Simulation summary

| Formula | Space group | System | experiment | Theory | Remark | Result |
|---|---|---|---|---|---|---|
| rutile HfO2 | - | (001)-oriented surface, 9.6 Å thick layer | bulk HfO2 (P21/c): band gap = 5.9 eV | DFT (PBEsol) | - | calculated E_g 3.98 eV |
| CoNi2 | - | thin (0001)-oriented layer, ~12 Å thick ({111} of the parent cubic lattice), outermost Ni replaced by Ru | - | DFT-LDA | - | magnetic moment 0.54 μ_B/atom |
| HfZrTiGeO8 | I-4 | - | - | DFT (PBEsol) | - | average electron effective mass 2.28 m0 |
| SnPt2S6 | P-31m | freestanding sheet, number of layers: 2 | - | r²SCAN+D3(BJ) | - | VBM depth below vacuum 6.48 eV |
| ordered Hf0.5Zr0.5O2 | P21/m | (010)-oriented surface, 3.6 Å thick layer | - | HSE06@PBE | - | EA 1.82 eV |
| Ta4SeS | - | P substituting for S in a sheet, 1 in 4 | - | DFT (PBE) | - | length of lattice vector a 3.361 Å; vertical distance between the top and bottom atoms 7.135 Å; average bond length at the dopant site (5 nearest neighbors) 2.594 Å; relative change in area per atom -0.028 % |
| Cd4HgSSe4 | R3m | - | - | Stillinger-Weber (force field) | without LO-TO splitting | highest-frequency Γ mode without LO–TO splitting 358 cm-1 |
| GaSb | I-4m2 | +3% biaxial strain in the (001) plane | - | DFT (PBE) | doubtful: the k-points may have missed a band edge, or a crossing of bands | calculated energy gap between occupied and unoccupied states 0.074 eV |
| Nb3Ir | Pm-3n | - | - | DFT (PBEsol) | - | heat of formation -0.43 eV atom⁻¹ |
| Ru2Cu3Al5 | C2/m | (110)-oriented surface, 11.9 Å thick layer | - | DFT (PBEsol) | - | average nearest-neighbour interatomic distance 2.481 Å; vertical distance between the film's topmost and bottommost nuclei 10.97 Å; smallest interatomic separation 2.436 Å |
| FeIrAl2 | Fm-3m | (110)-oriented surface, 4.1 Å thick layer | - | DFT (PBEsol) | - | E_vac − E_F 4.71 eV |
| BeCd3Zn2S6 | P3m1 | neutral point defect Zn_{Cd} (site 2 of 3), 36-atom cell, μ_i = μ_i(pure element) | - | MACE-MPA-0 (machine-learned potential) | - | ΔE_f -0.48 eV |